Simulation summary

GGA-PBEsol run on ZrNbBi [I4/mmm] (remark: without LO-TO splitting) finished: highest optical phonon frequency at Γ = 217 cm⁻¹
GGA-PBEsol run on K2NaH2F [Cmcm] finished: bulk elastic modulus = 23 GPa
PBEsol+SOC run on SrMg3La2 [P4/mmm] (remark: doubtful: it includes the strain energy of another functional's geometry) finished: enthalpy of formation = -0.07 eV per atom
HSE run on TaNb2Sb3 [Imm2], 3 GPa finished: volume = 20.4 Å^3/atom
r²SCAN run on Hf3NbC2N2 [P4mm] finished: density of electronic states g(E) within roughly 0.2 eV on either side of the Fermi level = 0.248 states/eV per atom
MS-PBEl run on ordered In0.75Al0.25As [R3m] finished: enthalpy of formation = -0.30 eV per atom
HSE run on Cs2FeGeTe4 [I-42m] finished: enthalpy of formation = -0.65 eV per atom
PET-OMat-S (machine-learned potential) run on BaSrWMoO8 [I-4] (remark: without LO-TO splitting) finished: highest optical phonon frequency at Γ = 872 cm⁻¹
HSE run on ZnS [R3m], +4.5% biaxial strain in the (0001) plane, other dimensions held (remark: without LO-TO splitting) finished: highest optical phonon frequency at Γ = 316 cm⁻¹ [measured: unstrained ZnS (F-43m): highest zone-centre phonon 277 cm⁻¹ (Raman scattering at room temperature)]
HSE12 run on Cs2Ba2AsSb [P4mm], 0.5 GPa finished: computed bandgap = 1.78 eV
B3LYP run on ordered Ge0.5Si0.5C [R3m], uniaxial ε_[0001] = +1%, ε_⊥ = 0 finished: computed minimum direct band gap = 3.599 eV
SevenNet-0 (machine-learned potential) run on BaHgF4 [P4/mmm] finished: enthalpy of formation = -2.57 eV per atom
HSE run on RbYIn2F6 [R3] (remark: doubtful) finished: computed minimum direct band gap = 4.418 eV
PET-OMat-S (machine-learned potential) run on HfTi2AlB [P4/mmm], fixed HfTi2InB cell finished: lowest optical-branch frequency at the BZ center (negative for an imaginary mode) = 148.5 cm⁻¹
r²SCAN run on Sc2GaAlN4 [P4/mmm], 3 GPa finished: lowest optical-branch frequency at the BZ center (negative for an imaginary mode) = 117.1 cm⁻¹
r2SCAN+D3(BJ) run on sulfuric acid (H2SO4) [C2/c], 1.5 GPa (remark: doubtful) finished: a-axis length = 8.095 Å, cell length c = 8.339 Å, minimum first-shell coordination distance d_min of O = 0.998 Å, relative volume variation = -7.074 % [measured: H2SO4 (C2/c): a = 8.181, b = 4.696, c = 8.563 Å (113 K, diffraction, on the paper's own axes)]
GGA-PBEsol run on AuAs [Cmcm] finished: volume = 21.2 Å^3/atom
PBEsol+DMFT run on Ti10CdIn [C2/m], uniaxial strain ∥ [100]: -3% finished: computed bandgap = 0.00 eV
SevenNet-0 (machine-learned potential) run on Pb5HgSe4Te2 [P-6m2] (remark: without LO-TO splitting) finished: highest optical phonon frequency at Γ = 142 cm⁻¹
PET-OMat-S (machine-learned potential) run on Zr4SiGe [Imma] finished: bulk elastic modulus = 111 GPa
GGA-PBEsol run on Na2AgAsO4 [I-4] finished: CBM effective mass = 0.39 m₀
HISS run on Sr2CoO2Cl2 [I4/mmm] (remark: doubtful) finished: computed bandgap = 2.94 eV
r²SCAN run on CdZn3Te4 [R3m], +1.5% uniaxial strain along [11-20] finished: volume = 30.4 Å^3/atom
SevenNet-0+D3(BJ) (machine-learned potential) run on WSTe [R3m], biaxially strained by +2% in the (0001) plane, cell otherwise fixed (remark: without LO-TO splitting) finished: highest optical phonon frequency at Γ = 330 cm⁻¹